{"formula": "CSe2", "sg": "Pbcn", "xc": "HSE06+D3", "calculated minimum direct energy gap [eV]": 3.171, "orientationally averaged effective hole mass (harmonic average) [m_0]": 0.959}
{"formula": "vacancy-ordered double perovskite Rb2SeBr6", "case": "at 8 GPa", "xc": "mTASK", "calculated minimum direct energy gap [eV]": 2.488}
{"formula": "triclinic C6H8O4", "sg": "P1, No. 1", "case": "ε_biax = +1.2% in the (010) plane", "xc": "r²SCAN+D3(BJ)", "calculated minimum direct energy gap [eV]": 3.766}
{"formula": "BiAgCs2Br6 double perovskite", "case": "ε_biax = -1.2% in the (001) plane", "xc": "SCAN", "calculated minimum direct energy gap [eV]": 2.480, "expt.": "BiAgCs2Br6 (Fm-3m): smallest direct gap 2.5 eV (film, optical absorption)"}
{"formula": "C22F14", "sg": "P21/c", "case": "-1% biaxial strain in the (010) plane", "xc": "HSE06+D3", "calculated minimum direct energy gap [eV]": 1.136, "strain energy Es [meV per atom]": 0.152, "⟨σ∥⟩ (tension positive) [GPa]": -0.204, "expt.": "C22F14 (P21/c): band gap 2.5 eV (film, 10 nm)"}
{"formula": "orthorhombic RbCNS", "sg": "Pbcm, No. 57", "xc": "LDA", "calculated minimum direct energy gap [eV]": 3.711}
{"formula": "trigonal Ti3HfSi2C6", "sg": "P3m1, No. 156", "xc": "HSE06", "calculated minimum direct energy gap [eV]": 1.467, "orientationally averaged effective hole mass (harmonic average) [m_0]": 1.831}
{"formula": "C2Cl4N3P", "sg": "Cmcm", "xc": "DD-r²SCANH", "calculated minimum direct energy gap [eV]": 6.933}
{"formula": "orthorhombic CBr2Se4", "sg": "Pna2_1, No. 33", "case": "-0.75% uniaxial deformation along [010]", "xc": "LDA", "calculated minimum direct energy gap [eV]": 1.479}
{"formula": "monoclinic ordered Al0.5Ga0.5Te", "sg": "Cm, No. 8", "xc": "LDA", "calculated minimum direct energy gap [eV]": 0.949}
{"formula": "monoclinic Pb4SbBr5", "sg": "C2/m, No. 12", "xc": "DD-RSH-CAM+SOC", "calculated minimum direct energy gap [eV]": 0.963}
{"formula": "orthorhombic Ta2O5", "sg": "Pnma, No. 62", "xc": "HSE06", "calculated minimum direct energy gap [eV]": 4.253, "median photon energy hν for optical transitions [eV]": 9.037, "expt.": "Ta2O5 (Amm2): band gap 4.0 eV (powder, diffuse reflectance)"}
{"formula": "rhombohedral PbSrF6", "sg": "R-3, No. 148", "case": "lattice parameters set to BaPbF6 values", "xc": "HSE06", "calculated minimum direct energy gap [eV]": 5.135}
{"formula": "orthorhombic Al2SiO5", "sg": "Cmcm, No. 63", "case": "lattice parameters set to Al2TiO5 values", "xc": "r²SCAN", "calculated minimum direct energy gap [eV]": 5.385, "expt.": "unstrained Al2SiO5 (Pnma): band gap 9.1 eV (single crystal, XPS valence edge plus core-level electron energy loss onset)"}
{"formula": "monoclinic TiZrK2O6", "sg": "Cm, No. 8", "case": "+1.6% uniaxial deformation along [100]", "xc": "LDA", "calculated minimum direct energy gap [eV]": 2.379}
{"formula": "KNbO3", "sg": "Pm-3m", "case": "at 16 GPa", "xc": "DD-r²SCANH", "calculated minimum direct energy gap [eV]": 4.215}